- Hf2GaO (R3m), on the lattice of Ti2GaO: MACE-MPA-0 (machine-learned potential) (remark: without LO-TO splitting) highest-frequency Γ mode without LO–TO splitting 517 cm^-1
- tetragonal CHN, P = 6 GPa: r2SCAN+D3(BJ) (remark: without LO-TO splitting) highest-frequency Γ mode without LO–TO splitting 3159 cm^-1
- trigonal Hg4SSeTe2 (P3m1): PBEsol (remark: without LO-TO splitting) highest-frequency Γ mode without LO–TO splitting 242 cm^-1
- trigonal BaRhSiO6 (P312): SevenNet-l3i5 (machine-learned potential) (remark: without LO-TO splitting) highest-frequency Γ mode without LO–TO splitting 629 cm^-1
- hexagonal CaAuAs (P63mc): PET-MAD-S 1.6 (machine-learned potential) (remark: doubtful; without LO-TO splitting) highest-frequency Γ mode without LO–TO splitting 213 cm^-1
- tetragonal NiPt5Fe2 (I4/mmm), -2.4% (001) biaxial strain: PBEsol (remark: without LO-TO splitting) highest-frequency Γ mode without LO–TO splitting 244 cm^-1
- tetragonal HfRhAu2 (P4/mmm): HISS (remark: without LO-TO splitting) highest-frequency Γ mode without LO–TO splitting 184 cm^-1
- orthorhombic Y2ZnAl (Amm2): PET-OMAD-S (machine-learned potential) (remark: without LO-TO splitting) highest-frequency Γ mode without LO–TO splitting 280 cm^-1
- cubic AuSnBi (F-43m): PBEsol (remark: without LO-TO splitting) highest-frequency Γ mode without LO–TO splitting 96 cm^-1
- monoclinic selenium (Se) (C2/m), P = 1 GPa: rVV10 (remark: without LO-TO splitting) highest-frequency Γ mode without LO–TO splitting 206 cm^-1; vs measured: Se (P3221) at ambient pressure: highest zone-centre phonon 237 cm⁻¹ (Raman-active A1 mode)
- Zr2As (I4/mmm), -2% uniaxial strain along [001]: PET-OMAD-S (machine-learned potential) (remark: without LO-TO splitting) highest-frequency Γ mode without LO–TO splitting 277 cm^-1
- tetragonal Pd2Ni4ZnCd5 (I4/mmm), P = 4.5 GPa: PET-OMAD-S (machine-learned potential) (remark: without LO-TO splitting) highest-frequency Γ mode without LO–TO splitting 247 cm^-1
- monoclinic Sr2Pb4Te5S (C2/m), lattice fixed to that of Sr2Sn4Te5S: r2SCAN (remark: without LO-TO splitting) highest-frequency Γ mode without LO–TO splitting 211 cm^-1
- trigonal Ni2HfAs2 (P-3m1): PET-OMat-S (machine-learned potential) (remark: without LO-TO splitting) highest-frequency Γ mode without LO–TO splitting 284 cm^-1
- hexagonal ScNiSi (P-62m): PET-OMat-S (machine-learned potential) (remark: without LO-TO splitting) highest-frequency Γ mode without LO–TO splitting 339 cm^-1
- trigonal TiPd2O6 (P-31m), lattice fixed to that of ZrPd2O6: PBEsol (remark: without LO-TO splitting) highest-frequency Γ mode without LO–TO splitting 604 cm^-1
- cubic PtAg3 (Pm-3m), +2% (111) biaxial strain: PBEsol (remark: without LO-TO splitting) highest-frequency Γ mode without LO–TO splitting 183 cm^-1
- orthorhombic Cs3H2F (Immm), +1.5% (001) biaxial strain: r2SCAN (remark: without LO-TO splitting) highest-frequency Γ mode without LO–TO splitting 608 cm^-1
- monoclinic VSn2Se4Te2 (C2/m): rVV10 (remark: not the ground state; without LO-TO splitting) highest-frequency Γ mode without LO–TO splitting 197 cm^-1
- Ba2BiI (R-3m): PBEsol (remark: without LO-TO splitting) highest-frequency Γ mode without LO–TO splitting 102 cm^-1
- NbOIBr2 (C2): r2SCAN+D3(BJ) (remark: without LO-TO splitting) highest-frequency Γ mode without LO–TO splitting 593 cm^-1
- tetragonal SnSi2 (I-4m2), P = 6 GPa: PBEsol (remark: without LO-TO splitting) highest-frequency Γ mode without LO–TO splitting 479 cm^-1
- orthorhombic CdZn4S3Te2 (Imm2): Stillinger-Weber (force field) (remark: without LO-TO splitting) highest-frequency Γ mode without LO–TO splitting 436 cm^-1
- ZrIrCu (Cmcm), at 5 GPa: HSE06 (remark: without LO-TO splitting) highest-frequency Γ mode without LO–TO splitting 245 cm^-1
- trigonal GaAl3As2Sb2 (P3m1), sheared by +3.38% between the [0001] and [11-20] axes: PBEsol (remark: without LO-TO splitting) highest-frequency Γ mode without LO–TO splitting 353 cm^-1
- monoclinic Au3CuAg2 (C2/m), uniaxially strained by +3% along [010]: EAM (force field) (remark: without LO-TO splitting) highest-frequency Γ mode without LO–TO splitting 167 cm^-1
- tetragonal Ga2GeTe (I-42d): PBEsol (remark: without LO-TO splitting) highest-frequency Γ mode without LO–TO splitting 287 cm^-1
- tetragonal W5Mo4 (I4/mmm), -1% (100) biaxial strain: PBEsol (remark: without LO-TO splitting) highest-frequency Γ mode without LO–TO splitting 257 cm^-1
- tetragonal Cu2IrZn (P4/mmm): PBEsol (remark: without LO-TO splitting) highest-frequency Γ mode without LO–TO splitting 244 cm^-1
- orthorhombic silver dicyanamide (AgC2N3) (Pnma), +1% (001) biaxial strain: PBEsol (remark: without LO-TO splitting) highest-frequency Γ mode without LO–TO splitting 2336 cm^-1
- ε-titanium monoxide, +3% (0001) biaxial strain: HSE12 (remark: without LO-TO splitting) highest-frequency Γ mode without LO–TO splitting 566 cm^-1
- C15 LaCo2: MACE-MPA-0 (machine-learned potential) (remark: without LO-TO splitting) highest-frequency Γ mode without LO–TO splitting 166 cm^-1